According to HSE06 hybrid DFT, α-strontium metatantalate has a calculated band-gap energy of 4.82 eV. In the lab, it shows a band gap of 4.4 eV (orthorhombic).
At the OFR2 level, Ti2CS in P63/mmc shows a C33 of 376 GPa, a C44 of 167 GPa and a C66 of 123 GPa.
At the r2SCAN meta-GGA level, LaOBr in P4/nmm shows a cohesive energy of 5.99 eV per atom.
According to B3LYP, Er3Al5O12 in Ia-3d has a lattice parameter along the a axis of 12.019 angstrom. As measured, it has a = 11.983 Å (295 K, diffraction).
According to HSEsol, mullite-type PbAlO(BO3) has a formation energy of -2.46 eV per atom.
At the r2SCANh level, CsCdAuS2 in Cmme shows a lattice parameter along the a axis of 6.671 angstrom, a b lattice parameter of 14.122 angstrom and a unit-cell edge length c of 6.105 angstrom. Experiment gives CsCdAuS2 (Cmme) a = 6.583, b = 14.055, c = 6.037 Å (diffraction, on the paper's own axes).
At the B3LYP level, Heusler Co2TiSn in Fm-3m shows a magnetic moment per atom of 0.50 μB/atom. Experimentally, it has a saturation moment per atom of 0.5 μB (L2_1 Heusler).
According to HSEsol, gamma'-molybdenum monocarbide has a formation energy of 0.07 eV per atom. Experimentally, MoC (simple hexagonal, P-6m2) has a formation enthalpy of -8.4 kJ/mol (298 K).
According to r2SCAN+D4, Co2MnGe in Fm-3m has a site-resolved spin magnetic moment of Co of 1.04 Bohr magnetons and a site-resolved spin magnetic moment of Mn of 3.16 Bohr magnetons. Measurements on it find an ordered moment of 0.93 μB (for Co, XMCD) and an ordered moment of 3.25 μB (for Mn, XMCD).
At the DFT (PBEsol) level, iron oxychloride in Pmmn shows a lattice parameter along the a axis of 3.324 angstrom, a b lattice parameter of 3.640 angstrom and a unit-cell edge length c of 8.160 angstrom. In experiments on it, a = 3.302, b = 3.78, c = 7.917 Å (diffraction, on the paper's own axes).
According to PBE+D3, osmium sesquisilicide in Pbcn has a formation energy of -0.51 eV per atom. In the lab, it shows a formation enthalpy of -49.5 kcal/mol, or -0.429 eV/atom (298 K).
According to vdW-DF-cx, ε-iron monosilicide has an incompressibility of 231 GPa. As measured, FeSi (P213) has a bulk modulus of 173 GPa (B20, ultrasonic spectroscopy).
According to LAK, trigonal tellurium in P3_121 has a lattice parameter along the a axis of 5.012 angstrom and a unit-cell edge length c of 5.843 angstrom. Measurements on Te (P3121) find a = 4.457, c = 5.929 Å (selenium type, hexagonal).
At the DFT (PBEsol) level, Li2TiGeO5 in P4/nmm shows a formation energy of -2.38 eV per atom.
According to HSE06 hybrid DFT, alpha-Cd3P2 in P42/nmc (on the r2SCAN structure) has a calculated band-gap energy of 0.67 eV. When it is measured, the band gap is 0.55 eV (tetragonal, low (cryogenic) temperature).
According to SCAN, Heusler LiPd2Ge in Fm-3m has a vL of 4.51 km s⁻¹, a transverse elastic wave velocity of 1.88 km s⁻¹ and a ΘD of 246 K. When LiPd2Ge (Fm-3m) is measured, the Debye temperature is 244 K (from the heat capacity's T³ term, on a polycrystal).
According to optB88-vdW, NaCl-type lanthanum monosulfide has a V/N of 25.4 A^3/atom. When it is measured, the volume is 25.08 Å³/atom (diffraction).
According to G₀W₀@PBE, paraelectric antimony sulfoiodide (on the r2SCAN+rVV10 structure) has a calculated band-gap energy of 2.32 eV. Experimentally, it has a band gap of 1.89 eV (paraelectric orthorhombic Pnma, single crystal, 300 K, optical absorption spectroscopy).
According to HSE06+D3, face-centered cubic iridium has a ΘD of 486 K. In the lab, it shows a Debye temperature of 420 K (calorimetric, limit T to 0 K).
According to BEEF-vdW, rock-salt strontium telluride in Fm-3m has an incompressibility of 31 GPa. As measured, it has a bulk modulus of 40 GPa.
At the PET-MAD (a learned potential that was trained on r2SCAN), at its own relaxed structure and not DFT's level, HfAu in P4/nmm shows a formation energy of -0.56 eV per atom.
According to r2SCAN meta-GGA, strontium tetraborate in Pmn2_1 has a formation energy of -2.82 eV per atom. As measured, it has a formation enthalpy of -3332.6 kJ/mol (orthorhombic, 298 K).
According to LAK, spinel Tm2CdS4 has a formation energy of -1.99 eV per atom.
According to MS2, YAu3 in Pmmn has a formation energy of -0.71 eV per atom.